DFT results

simple cubic Bi was studied in GGA-PBEsol (remark: doubtful), where its Fermi velocity averaged over the Fermi surface equals 16.98 10⁵ m/s.

chernovite-(Y) (YAsO4) (uniaxial strain ε = +0.8% along [100]) was studied in GGA-PBE, where its volume per atom equals 13.6 Å³ per atom. Experimentally, unstrained YAsO4 (I41/amd) has a volume of 12.40 Å³/atom (diffraction).

monoclinic Al2In5N7 in C2 (-0.8% biaxial strain parallel to (001)) was studied in PET-OMat-S (machine-learned potential), where its E_strain equals 1.241 meV/atom and its average of the two in-plane principal stresses (tension taken as positive) equals -1.790 GPa.

Ag3AuI4 in P3m1 (-1.5% biaxial strain in the (0001) plane) was studied in PBE+D3(BJ), where its volume per atom equals 30.1 Å³ per atom.

Within GLLB-SC, monoclinic TaSbO5 in Pm is found to have a calculated minimum direct band gap of 3.575 eV.

A nanosheet of MoTe2 (+1.6% in-plane uniaxial strain perpendicular to the shortest lattice vector) was studied in HSE06@PBE, where its E_vac − E_CBM equals 3.31 eV.

Within GGA-PBE, rhombohedral CrHf4CN4 in R3m (remark: doubtful: it includes the strain energy of another functional's geometry) is found to have a ΔEf of -1.47 eV/atom.

CoPt2NiGe4 in Pm (+1.6% uniaxial strain along [100]) was studied in GGA-PBEsol, where its mean density of states in a window of roughly ±0.2 eV centred on EF equals 0.347 states/eV per atom, its E_strain equals 1.463 meV/atom and its tension-positive uniaxial stress equals 1.980 GPa.